CaInIO6 [P-31c] by DFT-HSE06 -> calculated band gap 4.29 eV
(20-21)-oriented NiAs-type platinum monobismuthide surface by DFT-r2SCAN -> work function 4.43 eV
triclinic V7PdCu16Cs8Se32 [P1, No. 1] by r²SCAN+rVV10 -> density 5.11 g/cm³, energy above competing phases 28 meV/atom, cohesive energy 3.87 eV/atom
(10-12)-oriented C14 Laves phase Tc2Y surface by r²SCAN+rVV10 -> work function 3.34 eV
monoclinic NbTlOI4 [C2, No. 5], carriers: holes by DFT-HSE06 -> hole mass in HSE06, in the lightest direction 0.28 mₑ, hole mass in HSE06, in the heaviest direction 0.99 mₑ, assured density-of-states mass of the holes in HSE06 0.55 mₑ, complexity factor of the holes in HSE06 1.1, assured complexity factor of the holes in HSE06 1.1, least vertical distance from the holes' band to the next, near its edge, in HSE06 0.31 eV
hexagonal InCu4Mn [P6_3mc, No. 186] by DFT-r2SCAN -> largest atomic moment 4.20 μB, magnetisation 0.60 T, size of the spin polarisation at Fermi level 33 %, lead of parallel spins over the best other order 50 meV per magnetic atom [measured: ordered moment = 4.5 μB (for Mn, at 22 K, by neutron diffraction)]
(105)-oriented orthorhombic V3TiC surface [Pnma, No. 62] by DFT-r2SCAN -> surface energy 2.74 J/m2
tetragonal SnCdSb2 [I-42d, No. 122] by evGW0 -> calculated band gap 0.30 eV
(001)-oriented monoclinic V3TlO8 surface [P2_1/m, No. 11] by DFT-r2SCAN -> surface energy 0.14 J/m2
MgMo2O4 [Fd-3m], gap: HSE06, wavelength: 589, thickness: 500 by r²SCAN+U with independent particles and HSE06's gap -> absorption coefficient at 589 nm 0.00 per μm, limiting solar efficiency of a film 500 nm thick 5.0 %, electronic permittivity by independent particles 4.86
Na2Ca3Si3O10 [C2/c] by PBE0 -> volume 13.2 Å³/atom [measured: volume = 13.76 Å³/atom (diffraction)]
BaNd4Se6 [Cmcm] by DFT-HSE06 (remark: 4f levels left out) -> calculated band gap 0.00 eV
(10-1)-oriented monoclinic NiHf2P surface [P2_1/m, No. 11] by DFT-r2SCAN (remark: on (10−1), next to Ni) -> barrier to splitting adsorbed H2 in r2SCAN 0.01 eV, transition-state energy for splitting H2 in r2SCAN -0.55 eV
(0001)-oriented hexagonal Pb3Zr5S surface [P6_3/mcm, No. 193] by the study of adsorption in HSE06+D4 (starting from r²SCAN's structures) -> adsorption energy of H by HSE06+D4 -1.04 eV
orthorhombic VCu3Te2Se2 [Cmm2, No. 35] by the study of doping limits (r²SCAN+rVV10, against HSE06's band edges) -> n-type doping limit below the conduction-band bottom -0.01 eV, p-type doping limit above the valence-band top -0.30 eV
rhombohedral Cd16Bi8Sb7PO48 [R3, No. 146] by r²SCANh -> formation energy -1.39 eV/atom
Ag4Hg3Sn2Se9 [P1] by r²SCAN+rVV10 -> formation energy -0.25 eV/atom
monoclinic V4Sr4O11 [Pm, No. 6] by DFT-r2SCAN -> shear modulus 84 GPa, Young's modulus 211 GPa
K2CuAs [Cmcm] by DFT-r2SCAN -> magnetic moment 0.00 μB/atom
BaSrO2 [P4/mmm] by DFT-r2SCAN -> density 5.51 g/cm³, energy above competing phases 52 meV/atom, cohesive energy 5.19 eV/atom
(10-11)-oriented hexagonal Mn6HfGe6 surface [P6/mmm, No. 191] by RPBE -> work function 4.37 eV
wolframite InTaO4 [P2/c], (11-1) surface by DFT-r2SCAN -> surface energy 1.07 J/m2
CaGa2O4 [P21/c], Mo on Ga's site by the study of a defect (r²SCAN, against HSE06's band edges) -> defect's formation energy in mid-gap, under the growth that favours it 0.15 eV
(110)-oriented tetragonal Zn9Pt2Sr surface [I4_1/amd, No. 141] by the study of adsorption in HSE06 (starting from r²SCAN's structures) -> adsorption energy of OH by HSE06 -1.06 eV, adsorption energy of Cl by HSE06 -1.84 eV, adsorption energy of Cl less that of OH by HSE06 -0.776 eV